Calculated properties

With r²SCAN, we obtain for KIn2F7 (#65) (remark: without LO-TO splitting) a top zone-centre optical mode of 545 cm^-1.
Calculations on LiBi3S5 (#12) with r2SCAN+rVV10 (remark: without LO-TO splitting) yield a top zone-centre optical mode of 366 cm^-1.
Calculations on NaTlS (P4/nmm) with HSE (remark: without LO-TO splitting) yield a top zone-centre optical mode of 201 cm^-1.
With r²SCAN, we obtain for NaLaO2 (#166) (remark: without LO-TO splitting) a top zone-centre optical mode of 425 cm^-1.
With r²SCAN, we obtain for Sr2HgO2Cl2 (#12) (remark: without LO-TO splitting) a top zone-centre optical mode of 597 cm^-1.
Calculations on Nd14Ti15O39S12 (#5) with r²SCAN (remark: without LO-TO splitting) yield a top zone-centre optical mode of 1002 cm^-1.
With r2SCAN+rVV10, we obtain for CsGeI3 (R3m) (remark: without LO-TO splitting) a top zone-centre optical mode of 134 cm^-1.
With r²SCAN, we obtain for KSn2F5 (#143) (remark: without LO-TO splitting) a top zone-centre optical mode of 523 cm^-1.
With HSE, we obtain for BiHg2BeF7 (#7) (remark: without LO-TO splitting) a top zone-centre optical mode of 923 cm^-1.
Calculations on Ra2SrI6 (#164) with r2SCAN+rVV10 (remark: without LO-TO splitting) yield a top zone-centre optical mode of 117 cm^-1.
With r2SCAN+rVV10, we obtain for Cs2NaBiCl6 (#164) (remark: without LO-TO splitting) a top zone-centre optical mode of 262 cm^-1. Measurements on Cs2NaBiCl6 (Fm-3m) find a highest zone-centre phonon of 286 cm⁻¹ (film, Raman).
Calculations on RbAlF4 (#38) with r²SCAN (remark: without LO-TO splitting) yield a top zone-centre optical mode of 704 cm^-1.
With r2SCAN+rVV10, we obtain for NaI (#216) (remark: without LO-TO splitting) a top zone-centre optical mode of 151 cm^-1. Experimentally, NaI (Fm-3m) has a highest zone-centre phonon of 115 cm⁻¹ (film, far-infrared transmission).
Calculations on MgGeO3 (Pbca) with r²SCAN (remark: without LO-TO splitting) yield a top zone-centre optical mode of 920 cm^-1. As measured, MgGeO3 (Pbca) has a highest zone-centre phonon of 903 cm⁻¹ (powder, micro-Raman spectroscopy).
With r2SCAN+rVV10, we obtain for half-Heusler TiIrSb (remark: without LO-TO splitting) a top zone-centre optical mode of 234 cm^-1.
With r²SCAN, we obtain for BeB2Se4 (#7) (remark: without LO-TO splitting) a top zone-centre optical mode of 646 cm^-1.
Calculations on Rb2TlCl3 (#164) with r2SCAN+rVV10 (remark: without LO-TO splitting) yield a top zone-centre optical mode of 145 cm^-1.
With HSE, we obtain for P2O3 (Fdd2) (remark: without LO-TO splitting) a top zone-centre optical mode of 1028 cm^-1.
Calculations on Ba2OBr2 (#72) with r²SCAN (remark: without LO-TO splitting) yield a top zone-centre optical mode of 406 cm^-1.
With r2SCAN+rVV10, we obtain for NaTe (#63) (remark: without LO-TO splitting) a top zone-centre optical mode of 203 cm^-1.
With r²SCAN, we obtain for NaTe2O6 (P2) (remark: without LO-TO splitting) a top zone-centre optical mode of 765 cm^-1.
Calculations on Bi4Re2O13 (#7) with r2SCAN+rVV10 (remark: without LO-TO splitting) yield a top zone-centre optical mode of 1000 cm^-1.
With r²SCAN, we obtain for tetragonal BiOBr (remark: without LO-TO splitting) a top zone-centre optical mode of 476 cm^-1.
Calculations on LaO3H3 (#12) with HSE (remark: without LO-TO splitting) yield a top zone-centre optical mode of 3848 cm^-1. In experiments on LaO3H3 (hexagonal, P63/m), the highest zone-centre phonon is 3616 cm⁻¹ (powder, FT-IR).
With r2SCAN+rVV10, we obtain for LiTiNiGa (#216) (remark: without LO-TO splitting) a top zone-centre optical mode of 481 cm^-1.
Calculations on CaCO3 (R32) with r²SCAN (remark: without LO-TO splitting) yield a top zone-centre optical mode of 1413 cm^-1. Experimentally, CaCO3 (Pnma) has a highest zone-centre phonon of 1575 cm⁻¹ (298 K, Raman spectroscopy).
With r2SCAN+rVV10, we obtain for KIO2F2 (P21) (remark: without LO-TO splitting) a top zone-centre optical mode of 848 cm^-1.
With r2SCAN+rVV10, we obtain for CsBi3Se5 (#62) (remark: without LO-TO splitting) a top zone-centre optical mode of 200 cm^-1.
With r²SCAN, we obtain for alpha-PbO2-type GeO2 (remark: without LO-TO splitting) a top zone-centre optical mode of 821 cm^-1. In the lab, GeO2 (rutile-type, P42/mnm) shows a highest zone-centre phonon of 873 cm⁻¹ (300 K, micro-Raman spectroscopy).
With r²SCAN, we obtain for TlAuTe (#198) (remark: without LO-TO splitting) a top zone-centre optical mode of 131 cm^-1.
Calculations on SnP2S6 (#146) with r2SCAN+rVV10 (remark: without LO-TO splitting) yield a top zone-centre optical mode of 565 cm^-1.
With r²SCAN, we obtain for PbLaLuS4 (#62) (remark: without LO-TO splitting) a top zone-centre optical mode of 307 cm^-1.